DFT results

Experiment gives ScAgO2 (R-3m) at ambient pressure an optical gap of 3.8 eV (powder, diffuse reflectance). At the PBEsol level, ScAgO2 (P63/mmc) (at 8 GPa) shows a calculated band gap E_g of 2.3 eV.
At the MS2 level, LiAgSc2Te4 (I-4) shows a calculated band gap E_g of 1.7 eV.
At the HSE06 level, ThCr2Si2-type SrCo2Si2 (I4/mmm) (biaxial ε_∥ = +1%, (001) plane) shows a calculated band gap E_g of 0.0 eV.
According to HSE06, SrSnS2 (R-3m) (at the lattice parameters of SrPbS2) has a calculated band gap E_g of 2.0 eV.
At the HSE06 level, Pd5IrAg2 (P2/m) shows a calculated band gap E_g of 0.0 eV.
At the HSE06 level, YRuAl2 (Cmcm) shows a calculated band gap E_g of 0.0 eV.
At the HSE06 level, AcZn2PN4 (I-42m) (+1.5% biaxial strain in the (100) plane) shows a calculated band gap E_g of 2.6 eV.
According to PBEsol, ordered HgS0.5Te0.5 (P-4m2) (biaxial ε_∥ = +2%, (001) plane) has a calculated band gap E_g of 0.0 eV.
At the PBEsol level, PbNb2O6 (C2/m) (+3% (001) biaxial strain, out-of-plane dimension fixed) shows a calculated band gap E_g of 2.5 eV.
According to vdW-DF-cx, Nb2Ru2CN (Pm) has a calculated band gap E_g of 0.0 eV.
At the HSE06 level, BeCd2Te3 (P3m1) (+2.4% (0001) biaxial strain, out-of-plane dimension fixed) shows a calculated band gap E_g of 1.8 eV.
According to PBEsol, TaNiSi (F-43m) (biaxial ε_∥ = +2%, (001) plane) has a calculated band gap E_g of 0.0 eV.
At the HSE06+D3(BJ) level, ordered VSe1.5Te0.5 (P-6m2) shows a calculated band gap E_g of 0.0 eV.
According to HSE06, LaRuCoB2 (I-4m2) has a calculated band gap E_g of 0.0 eV.
At the r2SCAN+SOC level, HfMoSi2C4 (P3m1) (+2% (0001) biaxial strain, out-of-plane dimension fixed) shows a calculated band gap E_g of 0.0 eV.
When Ba2BiNbO6 (double perovskite, R-3) is measured, the band gap is 2.8 eV (film, 300 K, UV-vis-NIR absorption). According to MN12-SX, Ba2BiNbO6 (R-3) has a calculated band gap E_g of 3.4 eV.